DFT results

Compound & Space group & System & Method & Remark & Result & experimental value \\
\hline
CrFe$_2$Ni$_5$ & I4/mmm & neutral antisite Fe on the Cr sublattice (FeCr), 32-atom simulation cell, with respect to the elemental phases & r²SCAN & doubtful: it includes the strain energy of another functional's geometry & E$_f$ -1.19 eV & - \\
beta-SiZr & - & substitutional Al on the Si site (AlSi), sublattice concentration 1/12 & HISS & - & density of states N(E) averaged over approximately E$_F$ ± 0.4 eV 0.230 states/eV per atom & - \\
anticotunnite Mg$_2$Si(001) slab & - & 4.0 Å slab & LDA & - & density of states N(E) averaged over approximately E$_F$ ± 0.2 eV 0.176 states/eV per atom & - \\
GaMgSc(010) slab & Pnma & 8.7 Å slab & r²SCAN & - & density of states N(E) averaged over approximately E$_F$ ± 0.2 eV 0.613 states/eV per atom & - \\
B$_2$Hf & P$\bar{3}$m1 & substitutional Ga on the Hf site (GaHf), sublattice concentration 1/18 & HISS & doubtful: the k-mesh, or the interpolation on it, may be too coarse & density of states N(E) averaged over approximately E$_F$ ± 0.4 eV 0.065 states/eV per atom & - \\
CsLaSTe & R3m & neutral Cs vacancy, 28-atom cell & N12 & doubtful: the moment doesn't fit the electron count, so bands are partly filled on this k-mesh & total magnetization of the cell 0.512 μ_B; largest on-site spin moment 0.037 μ_B & - \\
NbO & Pm$\bar{3}$m & substitutional Li on the Nb site (LiNb), dopant: Li, 16.7% & r²SCAN & - & cell parameter a 4.174 Å; average distance from the dopant site to its 4 nearest neighbors 2.101 Å; lattice volume change on a per-atom basis -3.104 % & - \\
Ag2HgSiSe2Te2 & C2 & neutral Se-on-Si antisite, 32-atom cell, from the pure elements & HSE06 & doubtful: it includes the strain energy of another functional's geometry & E$_f$ 2.59 eV & - \\
Fr2AgBiI6 & Fm-3m, #225 & Ge_Bi center, 1 in 4 & r²SCAN & - & calculated E$_{gap}$ (HOMO-LUMO) 0.000 eV & - \\
Sc2CoAl8 & P4/mmm & Nb substituting for Sc, 1 in 8 & GGA-PBEsol & - & density of states N(E) averaged over approximately E$_F$ ± 0.4 eV 0.343 states/eV per atom & - \\
CoMn$_3$(110) slab & Fm$\bar{3}$m & 4.0 Å slab & r²SCAN & - & density of states N(E) averaged over approximately E$_F$ ± 0.2 eV 0.794 states/eV per atom; spin polarization P close to the Fermi level -48.67 %; largest on-site spin moment 4.110 μ_B & - \\
CsGaHg$_2$Se$_4$(001) slab & I222 & 9.1 Å slab & HSE06 & - & IP 6.16 eV & - \\
La$_2$Mg & I4/mmm & substitutional Sr on the La site (SrLa), sublattice concentration 1/18 & HSE06 & - & density of states N(E) averaged over approximately E$_F$ ± 0.4 eV 0.975 states/eV per atom & - \\
Ag$_2$HgS$_3$SnTe(010) slab & Cm & 4.1 Å slab & HISS & - & calculated minimum direct band gap 2.317 eV & - \\
Cu$_4$Ga$_3$SnSr$_2$ & P$\bar{4}$m2 & - & r²SCAN & - & density of states N(E) averaged over approximately E$_F$ ± 0.4 eV 0.419 states/eV per atom & - \\
Ba2SrAg6 & P-31m & neutral H interstitial, 27-atom cell & HSE06 & - & density of states N(E) averaged over approximately E$_F$ ± 0.4 eV 0.330 states/eV per atom & - \\
ordered Sc$_3$Hf$_{0.5}$Zr$_{0.5}$ & Pmm2 & - & MACE-MPA-0 (machine-learned potential) & - & E$_f$ 0.00 eV per atom & - \\
Ge$_6$SSe$_4$Te & P3m1 & neutral antisite S on the Se sublattice (SSe) (site 1 of 4), 36-atom simulation cell & HSE06 & - & calculated maximum bandgap in the neighbourhood of the Fermi energy 0.491 eV; calculated E$_{gap}$ (HOMO-LUMO) 0.491 eV & - \\
trigonal Mn$_{6}$CN$_{2}$ & P-31m & - & HSE06 & doubtful: it includes the strain energy of another functional's geometry & E$_f$ 0.33 eV per atom & - \\
ordered Si$_{0.5}$Ge$_{0.25}$Sn$_{0.25}$ & R$\bar{3}$m & substitutional Sb on the Si site (SbSi) (next to 3 Ge and 1 Sn), sublattice concentration 1/16 & GGA-PBEsol & - & density of states N(E) averaged over approximately E$_F$ ± 0.4 eV 0.172 states/eV per atom & - \\
MoPt$_8$(100) slab & I4/mmm & 8.3 Å slab & GGA-PBEsol & - & surface energy 2.29 J/m2 & - \\
TaNb3AsP3 & Cm & neutral As-on-P antisite (site 6 of 6), 32-atom cell, from the pure elements & MACE-MPA-0 (machine-learned potential) & - & E$_f$ 0.76 eV & - \\
H$_6$KRuY & F$\bar{4}$3m & neutral missing Y atom (VY), 72-atom simulation cell & vdW-DF2 & - & total magnetization of the cell 3.001 μ_B; largest on-site spin moment 0.556 μ_B & - \\
Pd$_4$W(10$\bar{1}$1) slab & R$\bar{3}$m & 9.5 Å slab & HSE12s & - & density of states N(E) averaged over approximately E$_F$ ± 0.2 eV 0.875 states/eV per atom & - \\
α-P$_4$Ru & P2$_1$/c & - & GGA-PBEsol & - & atomic volume 15.2 A^3/atom & P4Ru (P-1): volume 15.44 Å³/atom (diffraction) \\
NbW$_4$Zr & F$\bar{4}$3m & substitutional Ta on the Zr site (TaZr), sublattice concentration 1/4 & SCAN & - & density of states N(E) averaged over approximately E$_F$ ± 0.4 eV 0.656 states/eV per atom & - \\
AlGaPdRu & F$\bar{4}$3m & substitutional Si on the Ga site (SiGa), sublattice concentration 1/8 & OFR2 & doubtful: it includes the strain energy of another functional's geometry & substitution energy 0.30 eV & - \\
IrLa$_3$Ni$_2$Sn$_3$ & P$\bar{6}$2m & - & HSE06 & - & density of states N(E) averaged over approximately E$_F$ ± 0.2 eV 0.301 states/eV per atom & - \\
O$_4$SiZr & I4$_1$/amd & - & r²SCAN & - & atomic volume 11.0 A^3/atom & volume 10.90 Å³/atom (diffraction) \\
Ni4AuIn & F-43m & Sn substituting for Au, 1 in 4 & r2SCAN-L & not the ground state; doubtful & density of states N(E) averaged over approximately E$_F$ ± 0.4 eV 1.102 states/eV per atom & - \\
As$_4$Au$_2$La$_3$ & C2/m & - & r²SCAN & - & density of states N(E) averaged over approximately E$_F$ ± 0.2 eV 0.283 states/eV per atom & - \\
CrIr$_5$ & P$\bar{6}$2m & - & optB86b-vdW & - & density of states N(E) averaged over approximately E$_F$ ± 0.2 eV 0.819 states/eV per atom & - \\